Calculated properties

Formula	Symmetry	Theory	Result	experimental value
SbTeI	C2/m	rev-vdW-DF2	energy of formation -0.23 eV/atom	formation enthalpy = -55.9 kJ/mol (at 298 K, by electromotive force measurements)
Sb3O3(BO3)	R3, no. 146	r2SCAN+rVV10	net moment 0.00 μB/atom	-
PbThI6	R3, no. 146	HSE06 with spin-orbit coupling	spin splitting at the valence edge in HSE06 88 meV; valley splitting of the valence edge in HSE06 0.000 meV	-
RuCuBe2	P4/mmm, no. 123	r²SCAN	energy above competing phases 23 meV/atom; states at Fermi level 0.29 per eV per atom	-